Calculated properties

We ran r2SCAN on PbSb2F12 in Pa-3 and found that its calculated least direct gap is 6.20 eV. We ran r2SCAN on K4 Mn1 N3 in P-31m and found that its density is 2.08 g/cm³, its energy above competing phases is 110 meV/atom, its cohesive energy is 2.79 eV/atom and its states at Fermi level is 0.06 per eV per atom. We ran PBE on Na3RuO4 in P2/c and found that its largest atomic moment is 1.30 μB, its magnetisation is 0.00 T and its lead of parallel spins over the best other order is -125 meV per magnetic atom. Measurements on FeO(OH) (Pnma) find an ordered moment of 3.8 μB (powder, for Fe, quoted from Bocquet and Kennedy). Measurements on FeO(OH) (goethite, Pnma) find a saturation magnetisation of 0.0025 T (weak parasitic ferromagnetism, approximate). We ran r²SCAN+U on γ-FeO(OH) in Cmc21 and found that its largest atomic moment is 3.97 μB, its magnetisation is 0.00 T and its lead of parallel spins over the best other order is -105 meV per magnetic atom.